We ran rigid-ion Morse (force field) on Zr2MgO5 [Cmcm] and found that its lowest zone-center optical phonon frequency (negative if imaginary) is 64.53 cm^-1.

We ran PBEsol on rocksalt LaTe [Fm-3m] and found that its single-crystal elastic constant C44 is 7.90 GPa and its Poisson's ratio (Voigt–Reuss–Hill average) is 0.333.

We ran PBE on Mn2NdSi3 [I4/mmm] and found that its enthalpy of formation is -0.33 eV per atom.

When La2Mn3AuSi4 [P-4m2] (+1% biaxial strain in the (001) plane) is calculated with LDA, the DOS spin polarization near E_F is -18.03 % and the average in-plane stress (tensile positive) is 1.251 GPa.

When unstrained Te (P3121) is measured, the volume is 33.99 Å³/atom (diffraction). When trigonal Te (-0.75% uniaxial deformation along [11-20]) is calculated with r2SCAN, the atomic volume is 36.0 Å3/atom.

When GeSn2 [P-3m1] (3 GPa) is calculated with PBE, the atomic volume is 30.2 Å3/atom.

When unstrained BaAgAs (P63/mmc) is measured, a = 4.607, c = 8.915 Å (powder XRD). When BaAgAs [P63/mmc] (+3% biaxial strain in the (10-10) plane) is calculated with r2SCAN, the cell parameter along the c axis is 9.273 Å, the ρ is 6.101 g/cm³, the mean nearest-neighbour distance is 2.931 Å, the d_min(Ba–first shell) is 3.493 Å, the maximum first-shell Ba–neighbour separation r_max is 3.581 Å and the relative change in the (10-10) interplanar spacing is -1.552 %.

We ran PBE+D4 on Zn2CdO3 [Imm2] (biaxially strained by +1.5% in the (100) plane, cell otherwise fixed) and found that its strain energy is 5.083 meV/atom and its average in-plane stress (tensile positive) is 3.893 GPa.

Experimentally, AlAs (zincblende, F-43m) has a density of 3.76 g/cm³ (calculated from lattice parameter). We ran PBEsol on SC16 AlAs and found that its unit cell dimension a is 6.946 Å, its ρ is 4.039 g/cm³ and its mean nearest-neighbour distance is 2.428 Å.

When BiPtLu [P4/nmm] is calculated with PBE (remark: doubtful), the DOS within ~0.4 eV of E_F is 0.385 states/eV per atom.

When ordered Cd0.5Zn0.5S0.5Se0.5 [P3m1] (biaxially strained by +1.5% in the (0001) plane, cell otherwise fixed) is calculated with PBEsol+D3(BJ), the CBM effective mass is 0.09 m_e.

Experiment gives unstrained ScPb2NbO6 (alloy, Pm-3m) a band gap of 3.2 eV (optical absorption edge). When ScPb2NbO6 [Pmm2] (-4.5% biaxial strain in the (010) plane, other dimensions held) is calculated with r2SCAN, the calculated E_g is 2.67 eV.